Calculated properties

Q: What does r²SCAN give for Be2TlRbF8 [C2/m]?
A: The E_f is -2.93 eV/atom.

Task: estimate the r2SCAN+U result for MnYO3 [P2_1/c].
Answer: E_f -2.96 eV/atom

Q: What does r2SCAN+U give for Os2CoBa4O12 [R-3m]?
A: The E_f is -2.21 eV/atom.

Task: estimate the r²SCAN result for Mg2Ru2Sn [P4/mbm].
Answer: E_f -0.09 eV/atom

Task: estimate the r²SCAN result for Be8ReMo3 [P3m1].
Answer: E_f -0.37 eV/atom

Q: What does r2SCAN+rVV10 give for CoLa2Sb4 [P-4m2]?
A: The E_f is -0.86 eV/atom.

Q: What does r2SCAN+rVV10 give for ZrKCsSe3 [C2/c]?
A: The E_f is -1.59 eV/atom.

Task: estimate the r²SCAN result for Mg4CuIn3 [P4/mmm].
Answer: E_f -0.11 eV/atom

Task: estimate the r2SCAN+rVV10 result for In2HgNa2Cl6 [C2/m].
Answer: E_f -1.42 eV/atom

Task: estimate the r2SCAN+rVV10 result for Ho7PtI12 [R-3].
Answer: E_f -1.49 eV/atom

Task: estimate the r²SCAN result for PtNiV [Pmmm].
Answer: E_f -0.44 eV/atom

Q: What does r²SCAN give for Al2Pd5Sc [I4/mmm]?
A: The E_f is -0.94 eV/atom.

Task: estimate the r²SCAN result for Y2PdCu3 [Pmm2].
Answer: E_f -0.41 eV/atom

Task: estimate the r2SCAN+rVV10 result for PtGa2Br8 [C2/m].
Answer: E_f -0.73 eV/atom

Task: estimate the r²SCAN result for Ag4In2Al [Cm].
Answer: E_f 0.02 eV/atom

Q: What does r²SCAN give for Al3AuBa2 [Fmmm]?
A: The E_f is -0.40 eV/atom.

Task: estimate the r2SCAN+U result for V3AlO6 [C2].
Answer: E_f -2.66 eV/atom

Task: estimate the r²SCAN result for Sc8C3S4F [R-3m].
Answer: E_f -1.77 eV/atom

Measurements on CuY (Pm-3m) find a formation enthalpy of -39 kJ/mol, or -0.2 eV/atom.
Q: What does r²SCAN give for CuY [Cmcm]?
A: The E_f is -0.23 eV/atom.

Q: What does r²SCAN give for InScLa [P4/nmm]?
A: The E_f is -0.48 eV/atom.

Q: What does r²SCAN give for Zr2YP3 [Immm]?
A: The E_f is -1.62 eV/atom.

Q: What does r2SCAN+U+rVV10 give for K2MnBr2Cl2 [Immm]?
A: The E_f is -1.81 eV/atom.

Task: estimate the r²SCAN result for Sm2Bi2Ti3O12 [I4/mmm].
Answer: E_f -2.95 eV/atom

In experiments on HoH2 (Fm-3m), the formation enthalpy is -54 kcal/mol, or -0.781 eV/atom (from dissociation pressures).
Q: What does r²SCAN give for cubic HoH2?
A: The E_f is -0.81 eV/atom.